Compound	Space group	Case	Theory	Remark	Theoretical band-gap energy [eV]	experimental value
Mo4STe7	P3m1	-2.4% biaxial strain in the (0001) plane	rev-vdW-DF2	-	0.21	-
SnO2	C222_1	-	PBE	-	2.07	SnO2 (phase not stated): band gap 3.5 eV (before swift heavy ion irradiation)
CuAgRh	P3m1	-	PW91	-	0.00	-
MoNb2Ge2Si4	Cm	-	LDA (VWN)	-	0.00	-
SbB3O6	C2	-	GW (G0W0@PBE)	-	5.90	-
BiSbSeTe2	Cm	-	HSE06@PBE	doubtful: the gap is so narrow that the bands may be crossed or inverted	0.03	-
SnGe2N4	R3m	shear strain of +2.4% between the [1-100] and [11-20] directions	HSE06@PBE	-	2.07	-
CuBr-IV	-	-	HSE06	-	1.65	CuBr (cubic (Td), F-43m): band gap 3.08 eV (single crystal, direct)
metacinnabar (HgS)	-	-	SCAN	-	0.00	HgS (F-43m): optical gap 0.54 eV (film, absorption edge from transmission and reflection)
Zr2HfO6	I4/mmm	-	HSE06@PBE	-	5.37	-
TiGeO4	P-4m2	-	GW (G0W0@PBEsol)	-	3.28	-
cubic SnK2Br6	-	-	HSE06@PBE	-	2.21	-